DFT results

According to LDA, silver antimony selenide (No. 123) (+1.5% uniaxial strain along [110]) has a volume of 22.9 Å³/atom.
At the PBE+D3 level, zinc oxide shows a volume of 12.3 Å³/atom. In experiments on it, the volume is 11.90 Å³/atom (298 K, diffraction).